At the PBE0@PBE level, the orthorhombic ZnSb (010) surface (3.8 Å film) shows a calculated smallest valence-to-conduction band gap at the same k-point of 2.519 eV.
At the HSE03 level, the alpha-cristobalite-like CO2 (001) surface (9.9 Å film) shows a calculated smallest valence-to-conduction band gap at the same k-point of 7.522 eV.
According to HSE06@PBE, orthorhombic tridymite (SiO2) (C222_1, no. 20) has a calculated smallest valence-to-conduction band gap at the same k-point of 7.475 eV. In the lab, SiO2 (P42/mnm) shows an optical gap of 8.75 eV (single crystal, 290 K, optical absorption threshold).
At the HSE06+D3(BJ)-ATM level, LiLaTiO4 (P4/nmm, no. 129) shows a calculated smallest valence-to-conduction band gap at the same k-point of 4.042 eV.
According to DFT-PBEsol, chalcopyrite AgInS2 (I-42d, no. 122) has a calculated smallest valence-to-conduction band gap at the same k-point of 0.250 eV. Measurements on it find a band gap of 1.9 eV (chalcopyrite, direct, at unspecified low temperature, electroreflectance).
At the PBE+D4 level, the zinc-blende GaP (110) surface (15.4 Å film) shows a calculated smallest valence-to-conduction band gap at the same k-point of 1.768 eV. Measurements on bulk GaP (F-43m) find a smallest direct gap of 2.78 eV (298 K, at zone centre).
At the PBE+D3(BJ) level, the Sr2PbO4-type Cd2SnO4 (010) surface (14.9 Å film) shows a calculated smallest valence-to-conduction band gap at the same k-point of 0.584 eV.
At the RPBE level, the (001) surface of scheelite-type SrMoO4 (I41/a) (12.2 Å film) shows a calculated smallest valence-to-conduction band gap at the same k-point of 3.651 eV.
At the HSE06@PBE level, the (11-20) surface of InGaN2 (R3m) (10.2 Å film) shows a calculated smallest valence-to-conduction band gap at the same k-point of 1.442 eV. When In0.5Ga0.5N (alloy, wurtzite, P63mc) is measured, the band gap is 1.75 eV (film, 295 K, optical absorption).
According to DFT-r2SCAN, the GaAlNP (11-20) surface (R3m, no. 160) (8.6 Å film) has a calculated smallest valence-to-conduction band gap at the same k-point of 0.660 eV.
According to GLLB-SC, a sheet of SnGeSeTe (Pm) (1 layer) has a calculated smallest valence-to-conduction band gap at the same k-point of 1.091 eV.
At the HSE06@PBE level, the NaLiCl2 (11-20) surface (R-3m, no. 166) (5.6 Å film) shows a calculated smallest valence-to-conduction band gap at the same k-point of 5.610 eV.
According to HSEsol, the β-Sn3N4 (0001) surface (3.4 Å film) has a calculated smallest valence-to-conduction band gap at the same k-point of 2.428 eV. When bulk Sn3N4 (γ, spinel, Fd-3m) is measured, the band gap is 1.55 eV.
At the DFT-r2SCAN level, a 2D form of 3R-WS2 (R3m, no. 160) (2 layers) shows a calculated smallest valence-to-conduction band gap at the same k-point of 1.974 eV. In the lab, bulk WS2 (3R, R3m) shows a smallest direct gap of 2.06 eV (77 K, A exciton transition energy, exciton binding not added).
According to GLLB-SC, the HgZnTe2 (11-20) surface (R3m, no. 160) (4.4 Å film) has a calculated smallest valence-to-conduction band gap at the same k-point of 2.686 eV.
According to DFT-PBEsol, the AsP (11-20) surface (R3m, no. 160) (21.8 Å film) (remark: doubtful: the gap is so narrow that the bands may be crossed or inverted) has a calculated smallest valence-to-conduction band gap at the same k-point of 0.240 eV. In experiments on bulk AsP (alloy, Cmce), the band gap is 0.23 eV (FTIR absorption).
According to DFT-HSE06, the (001) surface of LiScO2 (P41212) (9.9 Å film) has a calculated smallest valence-to-conduction band gap at the same k-point of 4.599 eV.
According to HSE06@PBE, GeSiO4 (Cmmm) has a calculated smallest valence-to-conduction band gap at the same k-point of 5.062 eV.
At the revPBE level, the w-BN (11-20) surface (12.7 Å film) shows a calculated smallest valence-to-conduction band gap at the same k-point of 4.367 eV. Measurements on BN (hexagonal (layered), P63/mmc) find a smallest direct gap of 6.42 eV (film, 300 K, photocurrent excitation spectroscopy).
At the DFT (LDA) level, a 2D form of PbSnO2 (Imma, no. 74) (2 layers) shows a calculated smallest valence-to-conduction band gap at the same k-point of 1.424 eV.
According to rev-vdW-DF2, WMoS2Se2 (Pm, no. 6) has a calculated smallest valence-to-conduction band gap at the same k-point of 1.230 eV. Experimentally, WMoS2Se2 (alloy, P63/mmc) has an optical gap of 1.74 eV (nanostructure, UV-Vis absorbance).
At the HSE06@PBE level, the GeHfO4 (010) surface (P2_1/m, no. 11) (5.8 Å film) shows a calculated smallest valence-to-conduction band gap at the same k-point of 6.203 eV.
According to PW91, the Cd2SSe (11-20) surface (R-3m, no. 166) (4.0 Å film) has a calculated smallest valence-to-conduction band gap at the same k-point of 1.183 eV.
According to DFT-PBEsol, the (110) surface of TiSnSe4 (Imma) (7.8 Å film) has a calculated smallest valence-to-conduction band gap at the same k-point of 0.240 eV.
According to DFT-r2SCAN, ScGaZnO4 (R3m, no. 160) has a calculated smallest valence-to-conduction band gap at the same k-point of 2.938 eV.
According to optB86b-vdW, a 2D form of 3R-MoS2 (3 layers) has a calculated smallest valence-to-conduction band gap at the same k-point of 1.623 eV.
At the r2SCAN+rVV10 level, the NaLaO2 (001) surface (I4_1/amd, no. 141) (14.2 Å film) shows a calculated smallest valence-to-conduction band gap at the same k-point of 2.446 eV.
According to DFT-PBEsol, MgPbO2 (P4/nmm, no. 129) has a calculated smallest valence-to-conduction band gap at the same k-point of 1.773 eV.
At the SCAN level, the Mg2ZnO3 (001) surface (Immm, no. 71) (18.1 Å film) shows a calculated smallest valence-to-conduction band gap at the same k-point of 1.918 eV.
According to DFT-r2SCAN, the orthorhombic perovskite SrZrO3 (100) surface (Pnma, no. 62) (5.8 Å film) has a calculated smallest valence-to-conduction band gap at the same k-point of 3.956 eV.
According to HSE06@PBE, the orthorhombic ZnGeN2 (100) surface (5.5 Å film) has a calculated smallest valence-to-conduction band gap at the same k-point of 2.687 eV. In experiments on bulk ZnGeN2 (orthorhombic, Pna21), the band gap is 3.3 eV.
According to LAK, RbAsF6 (R-3, no. 148) has a calculated smallest valence-to-conduction band gap at the same k-point of 5.851 eV.